Relaxed structures from a DFT study of Nb on La's site in La2O3 (Ia-3)

They can include metastable forms and reference structures, such as a clean host or a free molecule. Learned potentials proposed many of the starting structures, and made any amorphous part.

A periodic cell (La31NbO48, charge -2), relaxed in HSE06 with forces of up to 0.12 eV/Å left:
80
Lattice="0 0 -11.3787 0 11.3787 0 11.3787 0 0" pbc="T T T"
La 0.141 0.168 -11.281
La 8.532 8.242 -11.339
La 2.921 8.93 -11.34
La 5.714 11.303 -11.346
La 2.697 3.142 -11.233
O 4.018 1.289 -10.237
O 7.213 4.206 -10.227
O 1.602 7.256 -10.197
O 9.876 9.967 -10.183
O 4.831 9.499 -10.142
O 10.107 1.649 -9.921
O 1.008 4.289 -9.917
O 6.923 7.201 -9.905
O 7.102 1.175 -9.779
O 4.201 4.596 -9.849
O 9.939 6.928 -9.753
O 1.694 10.473 -9.702
La 5.583 2.831 -8.878
La 0.071 8.62 -8.859
Nb 2.744 0.721 -8.812
La 8.197 5.669 -8.558
La 8.867 0.029 -8.541
La 2.478 5.673 -8.511
La 0.115 2.797 -8.305
La 5.654 8.527 -8.183
O 4.33 1.379 -7.363
O 1.493 0.939 -7.309
O 9.871 4.542 -7.266
O 4.196 6.755 -7.268
O 7.187 10.208 -7.316
O 6.769 4.012 -7.164
O 1.133 7.284 -7.153
O 10.217 9.789 -7.148
O 9.831 1.447 -6.851
O 1.505 4.253 -6.767
O 7.283 7.106 -6.842
O 4.388 9.601 -6.481
La 2.839 2.496 -5.791
La 5.642 11.335 -5.783
La 8.545 3.16 -5.719
La 5.678 5.663 -5.689
La 11.33 5.695 -5.705
La 8.521 8.86 -5.696
La 11.371 11.344 -5.681
La 2.854 8.158 -5.648
O 4.094 4.177 -4.575
O 7.288 1.462 -4.542
O 9.767 7.178 -4.498
O 1.572 9.896 -4.498
O 1.149 1.605 -4.302
O 4.215 1.164 -4.2
O 10.175 4.124 -4.23
O 4.539 7.181 -4.182
O 6.885 9.79 -4.226
O 7.138 4.517 -4.103
O 9.926 10.218 -4.109
O 1.429 6.832 -4.045
La 5.664 2.813 -3.194
La 0.004 8.562 -3.133
La 2.519 0.025 -2.875
La 8.21 0.015 -2.852
La 3.172 5.638 -2.816
La 8.832 5.714 -2.842
La 11.37 2.88 -2.538
La 5.688 8.534 -2.533
O 9.926 1.237 -1.603
O 7.138 6.878 -1.581
O 4.25 10.248 -1.643
O 6.842 1.562 -1.48
O 4.536 4.083 -1.48
O 1.425 4.549 -1.537
O 10.169 7.334 -1.452
O 1.195 9.848 -1.427
O 1.597 1.527 -1.296
O 9.765 4.285 -1.16
O 4.072 7.16 -1.186
O 7.308 9.922 -1.174
La 8.497 2.533 -0.015
La 5.655 5.694 -0.001
La 11.367 5.782 -0.01

A periodic cell (La31NbO48, charge +2), relaxed in DD-RSH-CAM with forces of up to 0.16 eV/Å left:
80
Lattice="0 0 -11.3787 0 11.3787 0 11.3787 0 0" pbc="T T T"
La 2.787 3.199 -11.374
La 5.678 5.68 -11.377
La 8.539 8.211 -11.368
La 5.71 11.363 -11.359
La 2.893 8.926 -11.332
O 7.248 4.235 -10.208
O 1.581 7.225 -10.18
O 9.906 9.942 -10.198
O 3.824 1.238 -9.88
O 10.206 1.599 -9.918
O 1.14 4.148 -9.934
O 6.807 7.316 -9.909
O 7.126 1.181 -9.8
O 4.204 4.457 -9.795
O 9.91 6.892 -9.768
O 4.484 9.978 -9.811
O 1.802 10.45 -9.513
La 5.67 2.822 -8.832
La 0.011 8.526 -8.839
Nb 3.185 0.001 -8.536
La 8.892 -0.001 -8.537
La 2.506 5.689 -8.536
La 8.184 5.69 -8.536
La 0.012 2.852 -8.234
La 5.67 8.559 -8.239
O 1.802 0.93 -7.559
O 4.483 1.4 -7.262
O 9.91 4.487 -7.304
O 4.205 6.922 -7.279
O 7.126 10.2 -7.272
O 6.808 4.063 -7.162
O 10.206 9.781 -7.155
O 3.822 10.141 -7.193
O 1.14 7.232 -7.139
O 9.906 1.436 -6.876
O 1.58 4.154 -6.892
O 7.247 7.144 -6.864
La 5.709 0.015 -5.713
La 2.894 2.455 -5.742
La 8.539 3.167 -5.705
La 5.677 5.699 -5.697
La 11.368 5.659 -5.686
La 2.787 8.18 -5.698
La 8.52 8.849 -5.692
La 0.017 11.299 -5.684
O 7.246 1.435 -4.578
O 4.096 4.195 -4.558
O 9.812 7.149 -4.516
O 1.598 9.892 -4.494
O 1.188 1.562 -4.323
O 4.235 1.145 -4.157
O 10.197 4.096 -4.238
O 4.502 7.283 -4.238
O 6.846 9.802 -4.224
O 7.145 4.515 -4.13
O 1.47 6.854 -4.137
O 9.946 10.227 -4.132
La 5.678 2.849 -3.195
La -0.001 8.523 -3.158
La 2.522 0 -2.847
La 8.188 0 -2.847
La 3.184 5.689 -2.847
La 8.854 5.69 -2.847
La -0.001 2.855 -2.537
La 5.677 8.53 -2.498
O 9.946 1.151 -1.562
O 1.47 4.525 -1.557
O 7.145 6.865 -1.564
O 6.845 1.577 -1.47
O 4.502 4.096 -1.455
O 10.197 7.284 -1.456
O 4.235 10.234 -1.537
O 1.187 9.817 -1.372
O 1.598 1.487 -1.201
O 9.813 4.23 -1.177
O 4.096 7.184 -1.136
O 7.248 9.944 -1.116
La 0.017 0.08 -0.008
La 8.521 2.529 -0.002
La 11.368 5.721 -0.008

A periodic cell (La31NbO48, charge +1, net moment 1 μB), relaxed in DD-RSH-CAM:
80
Lattice="0 0 -11.3787 0 11.3787 0 11.3787 0 0" pbc="T T T"
La 0.046 0.061 -11.352
La 2.793 3.185 -11.366
La 5.682 5.676 -11.375
La 8.546 8.209 -11.366
La 5.692 11.358 -11.356
La 2.882 8.924 -11.328
O 7.258 4.234 -10.214
O 1.584 7.195 -10.194
O 9.88 9.941 -10.204
O 3.776 1.273 -9.917
O 10.209 1.593 -9.908
O 1.148 4.131 -9.928
O 6.822 7.306 -9.91
O 4.532 9.907 -9.867
O 7.123 1.173 -9.801
O 4.208 4.462 -9.79
O 9.915 6.889 -9.783
O 1.707 10.357 -9.612
La 0.045 8.56 -8.857
La 5.67 2.814 -8.823
La 8.888 0.002 -8.534
La 2.504 5.69 -8.538
La 8.191 5.689 -8.537
Nb 3.185 11.374 -8.542
La 0.043 2.818 -8.217
La 5.664 8.564 -8.248
O 1.706 1.017 -7.457
O 9.916 4.491 -7.29
O 4.208 6.914 -7.282
O 7.123 10.203 -7.275
O 4.546 1.487 -7.195
O 6.822 4.079 -7.164
O 10.207 9.786 -7.166
O 1.147 7.247 -7.146
O 3.786 10.107 -7.147
O 9.883 1.438 -6.867
O 1.587 4.183 -6.882
O 7.257 7.148 -6.861
La 5.692 0.022 -5.721
La 2.883 2.452 -5.745
La 8.545 3.169 -5.71
La 5.683 5.705 -5.695
La 11.372 5.667 -5.693
La 2.795 8.195 -5.708
La 8.527 8.863 -5.692
La 0.052 11.317 -5.726
O 7.248 1.438 -4.572
O 4.109 4.213 -4.545
O 9.808 7.152 -4.52
O 1.598 9.894 -4.495
O 1.174 1.557 -4.298
O 10.202 4.098 -4.236
O 4.508 7.294 -4.242
O 6.849 9.797 -4.221
O 4.23 1.142 -4.143
O 7.152 4.518 -4.128
O 1.468 6.857 -4.132
O 9.941 10.225 -4.134
La 5.678 2.845 -3.199
La 11.377 8.535 -3.167
La 2.513 0.002 -2.848
La 3.182 5.688 -2.848
La 8.861 5.69 -2.847
La 8.19 11.377 -2.848
La -0.001 2.845 -2.528
La 5.68 8.533 -2.495
O 9.94 1.153 -1.561
O 1.467 4.522 -1.562
O 7.151 6.861 -1.566
O 6.849 1.581 -1.471
O 4.508 4.087 -1.452
O 10.204 7.279 -1.46
O 4.229 10.235 -1.549
O 1.176 9.819 -1.395
O 1.596 1.484 -1.197
O 9.806 4.226 -1.176
O 4.107 7.166 -1.151
O 7.244 9.942 -1.116
La 8.527 2.517 0
La 11.369 5.71 -0.001

A periodic cell (La31NbO48), relaxed in DD-RSH-CAM:
80
Lattice="0 0 -11.3787 0 11.3787 0 11.3787 0 0" pbc="T T T"
La 5.664 5.705 -11.366
La 8.516 8.216 -11.356
La 2.951 8.905 -11.364
La 5.714 11.298 -11.358
La 2.744 3.19 -11.335
O 3.975 1.327 -10.169
O 7.213 4.2 -10.218
O 1.586 7.287 -10.189
O 9.91 9.947 -10.199
O 4.817 9.514 -10.143
O 10.16 1.628 -9.939
O 1.078 4.253 -9.931
O 6.921 7.191 -9.904
O 7.122 1.168 -9.804
O 4.187 4.485 -9.807
O 9.938 6.908 -9.744
O 1.794 10.662 -9.635
La 5.672 2.841 -8.901
Nb 2.784 0.664 -8.762
La 0.012 8.544 -8.845
La 8.886 0.016 -8.544
La 2.479 5.709 -8.524
La 8.185 5.68 -8.54
La 0.006 2.86 -8.267
La 5.656 8.542 -8.173
O 4.144 1.466 -7.457
O 1.486 1.081 -7.371
O 9.892 4.523 -7.266
O 4.196 6.779 -7.273
O 7.188 10.229 -7.306
O 6.785 4.005 -7.16
O 1.124 7.261 -7.153
O 10.22 9.791 -7.159
O 9.827 1.452 -6.868
O 1.546 4.21 -6.862
O 7.279 7.113 -6.845
O 4.406 9.612 -6.461
La 2.813 2.51 -5.697
La 8.534 3.162 -5.692
La 5.674 5.668 -5.693
La 11.348 5.691 -5.687
La 8.523 8.866 -5.702
La 5.667 11.303 -5.74
La 11.364 11.336 -5.687
La 2.859 8.161 -5.649
O 4.088 4.181 -4.552
O 7.278 1.464 -4.526
O 9.788 7.169 -4.513
O 1.56 9.903 -4.495
O 1.144 1.594 -4.289
O 4.214 1.172 -4.2
O 10.19 4.12 -4.226
O 4.536 7.185 -4.182
O 6.875 9.813 -4.232
O 7.14 4.513 -4.108
O 1.434 6.829 -4.056
O 9.927 10.225 -4.132
La 5.679 2.821 -3.19
La 11.371 8.543 -3.157
La 2.512 0.006 -2.868
La 8.193 0.007 -2.86
La 3.183 5.658 -2.83
La 8.842 5.707 -2.848
La 11.366 2.882 -2.526
La 5.69 8.528 -2.529
O 9.941 1.193 -1.576
O 7.132 6.864 -1.566
O 4.236 10.236 -1.633
O 6.858 1.565 -1.479
O 4.514 4.093 -1.455
O 1.439 4.538 -1.548
O 10.169 7.31 -1.451
O 1.177 9.847 -1.408
O 1.58 1.505 -1.245
O 9.782 4.264 -1.168
O 4.078 7.166 -1.169
O 7.292 9.92 -1.17
La 0.039 0.11 -0.01
La 8.503 2.526 -0.02
La 11.366 5.755 -0.016

A periodic cell (La31NbO48, charge -1, net moment 1 μB), relaxed in DD-RSH-CAM with forces of up to 0.13 eV/Å left:
80
Lattice="0 0 -11.3787 0 11.3787 0 11.3787 0 0" pbc="T T T"
La 5.659 5.703 -11.37
La 2.916 8.927 -11.352
La 0.105 0.14 -11.311
La 2.725 3.17 -11.294
La 8.519 8.227 -11.346
La 5.707 11.305 -11.35
O 3.996 1.291 -10.185
O 7.212 4.209 -10.222
O 1.588 7.265 -10.203
O 9.874 9.961 -10.192
O 4.81 9.508 -10.139
O 10.13 1.652 -9.924
O 1.053 4.267 -9.926
O 6.917 7.198 -9.9
O 7.113 1.172 -9.798
O 4.181 4.504 -9.81
O 9.939 6.922 -9.761
O 1.665 10.495 -9.709
La 5.631 2.827 -8.882
La 0.047 8.607 -8.87
Nb 2.747 0.644 -8.8
La 8.194 5.68 -8.551
La 8.875 0.025 -8.548
La 2.468 5.708 -8.529
La 0.046 2.829 -8.275
La 5.651 8.542 -8.174
O 4.231 1.544 -7.38
O 1.488 1.006 -7.339
O 9.895 4.54 -7.267
O 4.194 6.78 -7.276
O 7.174 10.234 -7.314
O 6.798 4.028 -7.167
O 1.126 7.274 -7.163
O 10.208 9.794 -7.159
O 9.827 1.455 -6.866
O 1.542 4.222 -6.855
O 7.277 7.119 -6.851
O 4.397 9.628 -6.468
La 5.648 11.352 -5.769
La 2.827 2.507 -5.726
La 8.541 3.173 -5.71
La 5.674 5.67 -5.693
La 11.345 5.699 -5.699
La 2.85 8.161 -5.657
La 8.508 8.876 -5.699
La 11.365 11.34 -5.689
O 4.093 4.188 -4.55
O 7.283 1.477 -4.53
O 9.778 7.175 -4.518
O 1.558 9.896 -4.501
O 1.137 1.59 -4.291
O 4.214 1.174 -4.189
O 10.19 4.127 -4.232
O 4.53 7.193 -4.186
O 6.868 9.819 -4.231
O 7.142 4.519 -4.112
O 1.433 6.83 -4.054
O 9.916 10.217 -4.124
La 5.674 2.825 -3.19
La 11.371 8.552 -3.154
La 2.505 0.009 -2.873
La 8.193 0.014 -2.856
La 3.182 5.652 -2.82
La 8.84 5.713 -2.849
La 11.363 2.873 -2.526
La 5.681 8.536 -2.526
O 9.927 1.221 -1.587
O 7.132 6.873 -1.572
O 4.234 10.245 -1.63
O 6.846 1.562 -1.482
O 4.524 4.092 -1.458
O 1.437 4.535 -1.542
O 10.161 7.324 -1.457
O 1.175 9.855 -1.43
O 1.594 1.515 -1.27
O 9.773 4.274 -1.173
O 4.076 7.162 -1.176
O 7.289 9.919 -1.176
La 8.497 2.527 -0.025
La 11.361 5.764 -0.018

A periodic cell (La31NbO48, charge -2, net moment 2 μB), relaxed in DD-RSH-CAM:
80
Lattice="0 0 -11.3787 0 11.3787 0 11.3787 0 0" pbc="T T T"
La 8.483 2.531 -11.377
La 5.662 5.706 -11.369
La -0.001 5.765 -11.377
La 2.925 8.926 -11.353
La 0.11 0.137 -11.317
La 2.725 3.163 -11.298
La 8.524 8.229 -11.348
La 5.713 11.312 -11.336
O 3.995 1.294 -10.207
O 7.204 4.217 -10.22
O 1.596 7.269 -10.218
O 9.892 9.956 -10.199
O 4.806 9.524 -10.132
O 10.13 1.642 -9.925
O 1.059 4.257 -9.912
O 4.174 4.531 -9.885
O 6.927 7.211 -9.908
O 7.119 1.155 -9.784
O 9.954 6.925 -9.758
O 1.681 10.506 -9.708
La 0.071 8.584 -8.862
Nb 2.76 0.649 -8.803
La 5.568 2.891 -8.822
La 8.88 0.016 -8.548
La 2.528 5.638 -8.459
La 8.201 5.676 -8.543
La 0.047 2.818 -8.269
La 5.659 8.55 -8.167
O 4.255 1.377 -7.411
O 1.493 0.991 -7.345
O 9.906 4.541 -7.268
O 4.183 6.877 -7.3
O 7.199 10.225 -7.302
O 6.915 4.009 -7.186
O 10.222 9.779 -7.152
O 1.136 7.26 -7.15
O 9.832 1.447 -6.864
O 7.265 7.107 -6.869
O 1.465 4.197 -6.812
O 4.408 9.636 -6.442
La 2.896 2.544 -5.798
La 5.59 5.572 -5.775
La 5.66 11.349 -5.773
La 8.553 3.168 -5.696
La 11.341 5.698 -5.699
La 8.51 8.855 -5.701
La 11.376 11.353 -5.682
La 2.864 8.172 -5.65
O 7.294 1.464 -4.522
O 9.771 7.175 -4.503
O 1.558 9.905 -4.499
O 4.063 4.171 -4.448
O 1.131 1.595 -4.286
O 4.232 1.177 -4.203
O 10.187 4.139 -4.216
O 4.511 7.173 -4.199
O 6.887 9.809 -4.228
O 7.127 4.496 -4.121
O 9.921 10.219 -4.12
O 1.422 6.843 -4.047
La 5.675 2.826 -3.176
La 11.372 8.557 -3.146
La 2.515 0.025 -2.893
La 8.2 0.012 -2.851
La 8.825 5.71 -2.852
La 3.177 5.657 -2.816
La 11.364 2.872 -2.529
La 5.682 8.529 -2.547
O 9.931 1.215 -1.579
O 7.135 6.878 -1.582
O 4.24 10.245 -1.644
O 6.853 1.56 -1.466
O 4.533 4.092 -1.45
O 1.432 4.531 -1.532
O 10.169 7.32 -1.452
O 1.176 9.859 -1.43
O 1.594 1.511 -1.279
O 9.762 4.277 -1.164
O 4.089 7.176 -1.181
O 7.297 9.919 -1.174

A periodic cell (La31NbO48, charge -2), relaxed in DD-RSH-CAM with forces of up to 0.19 eV/Å left:
80
Lattice="0 0 -11.3787 0 11.3787 0 11.3787 0 0" pbc="T T T"
La 5.652 5.693 -11.376
La 0.152 0.169 -11.275
La 8.528 8.236 -11.339
La 2.92 8.934 -11.341
La 5.708 11.297 -11.339
La 2.69 3.144 -11.235
O 4.013 1.285 -10.218
O 7.214 4.208 -10.226
O 1.599 7.258 -10.196
O 9.875 9.965 -10.173
O 4.832 9.487 -10.141
O 10.101 1.649 -9.922
O 1.012 4.289 -9.92
O 6.927 7.198 -9.906
O 7.101 1.173 -9.786
O 4.196 4.574 -9.846
O 9.94 6.925 -9.762
O 1.67 10.46 -9.727
La 5.593 2.828 -8.884
La 0.062 8.616 -8.865
Nb 2.736 0.721 -8.814
La 8.191 5.673 -8.554
La 8.872 0.027 -8.542
La 2.47 5.683 -8.515
La 0.115 2.795 -8.309
La 5.66 8.533 -8.176
O 1.497 0.944 -7.311
O 4.323 1.425 -7.35
O 9.866 4.552 -7.254
O 4.194 6.761 -7.269
O 7.187 10.214 -7.309
O 6.78 4.016 -7.166
O 1.142 7.281 -7.154
O 10.215 9.794 -7.148
O 9.836 1.448 -6.854
O 1.51 4.251 -6.785
O 7.274 7.11 -6.842
O 4.4 9.597 -6.469
La 2.837 2.489 -5.778
La 5.638 11.332 -5.781
La 8.548 3.165 -5.715
La 5.672 5.658 -5.693
La 11.33 5.694 -5.708
La 8.524 8.865 -5.697
La 11.373 11.341 -5.684
La 2.859 8.154 -5.641
O 4.098 4.173 -4.568
O 7.286 1.461 -4.537
O 9.769 7.177 -4.495
O 1.567 9.894 -4.498
O 1.148 1.596 -4.301
O 4.221 1.166 -4.197
O 10.178 4.129 -4.231
O 4.54 7.173 -4.182
O 6.891 9.793 -4.225
O 7.142 4.521 -4.113
O 9.926 10.216 -4.115
O 1.43 6.835 -4.049
La 5.675 2.815 -3.198
La 0.005 8.56 -3.138
La 2.514 0.018 -2.874
La 8.204 0.015 -2.851
La 3.179 5.64 -2.813
La 8.837 5.712 -2.84
La 11.367 2.878 -2.532
La 5.685 8.535 -2.528
O 9.917 1.251 -1.61
O 7.137 6.882 -1.58
O 4.247 10.246 -1.635
O 6.842 1.552 -1.48
O 4.546 4.095 -1.487
O 1.429 4.545 -1.533
O 10.166 7.331 -1.453
O 1.203 9.849 -1.435
O 1.596 1.526 -1.301
O 9.772 4.287 -1.162
O 4.077 7.158 -1.188
O 7.297 9.922 -1.174
La 8.496 2.526 -0.02
La 11.368 5.781 -0.016
